Simulation summary

- BNbO₄ in F4̄3m, no. 216: DFT (PBEsol) (remark: doubtful) hole mass (harmonic mean over directions) 2.066 m_e
- Sr₂Mg₂Ag₄Al₃In in Cm, no. 8: SOGGA volume 22 Å³/atom
- antifluorite sodium sulfide in Fm3̄m, no. 225: PET-OMAD-S (machine-learned potential) volume 23 Å³/atom; vs lab value: volume 23.39 Å³/atom (diffraction)
- B3 beryllium telluride, uniaxial strain ∥ [001]: -1%: GFN1-xTB (tight binding) volume 21 Å³/atom
- CN in Pnnm, no. 58, uniaxial strain ∥ [010]: +0.5%: HSE06 hybrid DFT lowest optical phonon at the zone centre (negative if imaginary) 301.5 cm⁻¹
- YTaN₂O in Pmc2₁, no. 26: MACE-MPA-0 (machine-learned potential) shear modulus (Hill average) 79.14 GPa, Young's modulus (Hill average) 203.9 GPa, Poisson's ratio (Hill average) 0.288, longitudinal speed of sound in a polycrystal 5.738 km/s, transverse speed of sound in a polycrystal 3.130 km/s, elastic Debye temperature 443.1 K
- BaAu in P63/mmc: r2SCAN meta-GGA lowest optical phonon at the zone centre (negative if imaginary) 48.40 cm⁻¹
- TiAg₂ in P6/mmm, no. 191: DFT (PBEsol) density of states within about 0.4 eV of the Fermi level 0.798 states/eV per atom, highest zone-centre vibration of the computed cell 210.9 cm⁻¹
- NaGeSb in P6₃mc, no. 186, (0001) biaxial strain, ε = -1%: HSE06 hybrid DFT calculated smallest direct gap 1.247 eV, energy relative to the unstrained cell 1.528 meV/atom, mean in-plane stress, positive in tension -0.899 GPa
- In₃Ga₂As₄Sb in R3m, no. 160, (0001) biaxial strain, ε = +2%: BEEF-vdW lowest optical phonon at the zone centre (negative if imaginary) 27.77 cm⁻¹
- BaInAs in P3m1, no. 156: DFT (PBEsol) elastic constant C13 27.87 GPa, elastic constant C33 42.54 GPa, elastic constant C44 29.45 GPa, Poisson's ratio (Hill average) 0.276, longitudinal speed of sound in a polycrystal 3.292 km/s, transverse speed of sound in a polycrystal 1.832 km/s
- ordered Ge₀.₅Si₂.₅C in Amm2, no. 38, in the SnSi₅C₂ lattice: DFT (PBEsol) (remark: without LO-TO splitting) top optical phonon 739 cm-1